DFT results

We ran PET-OMAD-S (machine-learned potential) on hexagonal diamond Si (biaxial ε_∥ = -1%, (11-20) plane) (remark: without LO-TO splitting) and found that its highest optical phonon frequency at Γ is 505 1/cm. Measurements on unstrained Si (4-layer polytype, P63/mmc) find a highest zone-centre phonon of 516 cm⁻¹ (powder, Raman at room temperature).